Simulation summary

formula  space group  functional  remark  result  expt.
BaFe2S3  Pmc21  DFT (r2SCAN)  -  max. atomic moment 3.10 μ_B; μ0M 0.00 T; energetic preference for ferromagnetism over the lowest-lying alternative ordering -194 meV per magnetic atom  BaFe2S3 (Cmcm): ordered moment = 1.2 μB (for Fe, at 4 K, by neutron diffraction, on a powder)
rutile-type MnF₂  -  DFT (r2SCAN)  -  max. atomic moment 4.22 μ_B; μ0M 0.00 T; energetic preference for ferromagnetism over the lowest-lying alternative ordering -32 meV per magnetic atom  ordered moment = 5.04 μB (rutile, single crystal, for Mn, high-energy nonresonant magnetic x-ray diffraction)
NiGe2SiO7  P1  r²SCAN+U  the magnetic order is undecided  max. atomic moment 1.71 μ_B; μ0M 0.00 T; energetic preference for ferromagnetism over the lowest-lying alternative ordering 0.0 meV per magnetic atom  -
CuNiO₂  Cmmm  r²SCAN+U  -  max. atomic moment 1.65 μ_B; μ0M 0.00 T  -
Th₂NpO₆  P3̄m1  r²SCAN+U  the magnetic order is undecided  max. atomic moment 2.68 μ_B; μ0M 0.27 T; energetic preference for ferromagnetism over the lowest-lying alternative ordering 0.0 meV per magnetic atom  -
MgFeF₄  Cmmm  r²SCAN+U  the magnetic order is undecided  max. atomic moment 3.48 μ_B; μ0M 0.00 T; energetic preference for ferromagnetism over the lowest-lying alternative ordering 0.0 meV per magnetic atom  -
NaFePO₄  Pna2₁  r²SCAN+U  -  max. atomic moment 3.35 μ_B; μ0M 0.00 T; energetic preference for ferromagnetism over the lowest-lying alternative ordering -2 meV per magnetic atom  -
CsIrTaO6  Imma  DFT (r2SCAN)  -  max. atomic moment 1.01 μ_B; μ0M 0.00 T; energetic preference for ferromagnetism over the lowest-lying alternative ordering -7 meV per magnetic atom  -
NiPdO₃  C2/m  r²SCAN+U  -  max. atomic moment 1.68 μ_B; μ0M 0.00 T; energetic preference for ferromagnetism over the lowest-lying alternative ordering -19 meV per magnetic atom  -
Na₂NiSnO₄  P2/m  r²SCAN+U  -  max. atomic moment 1.70 μ_B; μ0M 0.00 T; energetic preference for ferromagnetism over the lowest-lying alternative ordering -3 meV per magnetic atom  -
Ni₈Pd  I4/mmm  DFT (r2SCAN)  -  max. atomic moment 0.86 μ_B; μ0M 0.75 T; absolute spin polarisation at the Fermi level 76 %; energetic preference for ferromagnetism over the lowest-lying alternative ordering 79 meV per magnetic atom  -
CuO  P1̄  r²SCAN+U  -  max. atomic moment 0.64 μ_B; μ0M 0.00 T; energetic preference for ferromagnetism over the lowest-lying alternative ordering -65.6 meV per magnetic atom  CuO (C2/c): ordered moment = 0.65 μB (for Cu)